First-principles data

Ti4Ru2Fe4Ir2ZnGa3 in Fmm2, #42; PBEsol; mean distance from Zn to its 8 nearest neighbours 2.570 Å
Nb2Mo4IrRh in Pm, #6; SCAN+rVV10; theoretical band gap 0.00 eV
NiPS in P2_1/c, #14; MACE-MPA-0 (machine-learned potential); volume 14.7 Å³ per atom; vs experiment: NiPS (P213): volume 14.16 Å³/atom (diffraction)
Cs2InCrI3Cl3 in Fmm2; HISS; theoretical band gap 1.61 eV
Be3Cd12AsSe14 in I-4; r²SCAN+D4; largest spin moment on one atom 0.300 μB
SrGaSiH in P3m1, #156; HSE12; theoretical band gap 1.14 eV
CaYIr4 in F-43m, #216, yttrium-site strontium, sublattice concentration 1/4; r2SCAN; density of states within about 0.4 eV of the Fermi level 0.734 states/eV per atom
In4Se3S in P6_3mc, #186, selenium-site bismuth (site 3 of 3), sublattice concentration 1/18; mBEEF (remark: doubtful: it includes the strain energy of another functional's geometry); substitution energy 2.30 eV
TlIn4I5 in Immm, neutral In vacancy (site 2 of 2), 30-atom cell, from the pure elements; PET-OMat-S (machine-learned potential); formation energy 0.41 eV
Rb2NaLaF6 in I4/m, #87; r2SCAN (remark: doubtful: it includes the strain energy of another functional's geometry); formation energy -3.54 eV per atom
Sn3SiGe4 in Amm2, neutral Si-on-Ge antisite (site 2 of 3), 32-atom cell, from the pure elements; HSE06 (remark: doubtful: it includes the strain energy of another functional's geometry); formation energy 0.11 eV
Sc5Ir4Ga in P4/mmm, (110) surface, 6.8 Å film; HSE06; work function 4.25 eV